As5Sn3 in No. 160, at 1 GPa by PBE+D3 -> calculated band gap 0.0 eV
Ge7Si3 in R3m, -1.6% biaxial strain in the (10-10) plane by DFT (PBEsol) -> calculated band gap 0.2 eV
AlNiO6Y2 in No. 148, -1% biaxial strain in the (0001) plane by DFT (PBEsol) -> calculated band gap 0.0 eV
C5Si3Ti2 in No. 156, -1% uniaxial strain along [0001] by r2SCAN meta-GGA -> calculated band gap 1.5 eV
TiBiFe2O6 in R3, -1% biaxial strain in the (11-20) plane by DFT (PBEsol) -> calculated band gap 0.0 eV
cubic perovskite PTO, started as Pmmm by SCAN -> calculated band gap 2.0 eV
ordered TlGaSe0.5Te1.5 in No. 63 by HSE06@PBE -> calculated band gap 1.0 eV
δ-TiH2 in Fm-3m, at 1.5 GPa by DFT (PBE) -> calculated band gap 0.0 eV [lab value: TiH2 (Fm-3m) at ambient pressure: band gap 0 eV (metallic, no gap)]
stishovite (SiO2) in P42/mnm, +2.4% shear strain between [001] and [100] by GW (G0W0 from PBE) -> calculated band gap 7.5 eV [lab value: unstrained SiO2 (P42/mnm): optical gap 8.75 eV (single crystal, 290 K, optical absorption threshold)]
FeB (iron monoboride) in No. 63 by WC -> calculated band gap 0.0 eV [lab value: FeB (Pnma): band gap 0 eV (a metal, no gap)]
F6HgPb in No. 123, on the lattice of HgGeF6 by DFT-LDA -> calculated band gap 0.0 eV
PtSSe3Ti in No. 156 by optB88-vdW -> calculated band gap 0.0 eV
STeW in No. 160 by GW (G0W0 from PBE) -> calculated band gap 0.8 eV
ordered NaTa0.5Nb0.5O3 in No. 146, -1.5% biaxial strain in the (0001) plane by HSE06@PBE -> calculated band gap 4.7 eV
ordered Cd0.25Hg0.25Zn0.5S in No. 8, -3% biaxial strain in the (100) plane by AM05 -> calculated band gap 0.9 eV
GaInO3 in No. 140, at 3 GPa by PBE0@PBE -> calculated band gap 2.4 eV [lab value: GaInO3 (β-Ga2O3 type, C2/m) at ambient pressure: band gap 3.3 eV (approximate)]
HfS6Sn2 in No. 12, at 4.5 GPa by DFT-LDA -> calculated band gap 0.0 eV
ordered AlSe0.75S0.25 in No. 156 by rev-vdW-DF2 -> calculated band gap 1.2 eV
Ti3Pd in Pm-3m by DFT (PBEsol) -> calculated band gap 0.0 eV
Li7O6Ta in No. 146, +1.5% biaxial strain in the (0001) plane by DFT (PBEsol) -> calculated band gap 4.3 eV
ordered Si0.25Ge0.75C in No. 215, +2% uniaxial strain along [001] by GFN1-xTB (tight binding) -> calculated band gap 2.9 eV
ordered Cd0.75Hg0.25Te in No. 215, +2% biaxial strain in the (001) plane by BLYP -> calculated band gap 0.0 eV [lab value: Cd0.75Hg0.25Te (alloy, F-43m): optical gap 1.03 eV (film, electrodeposited, annealed at 300 C, optical absorption)]
ordered Ba0.5Ca0.5NbO3 in No. 99 by vdW-DF-cx -> calculated band gap 0.0 eV
B3 aluminum phosphide, +3.6% uniaxial strain along [110] by GW (G0W0 from PBE) -> calculated band gap 2.1 eV [lab value: unstrained AlP (F-43m): band gap 2.5 eV (0 K)]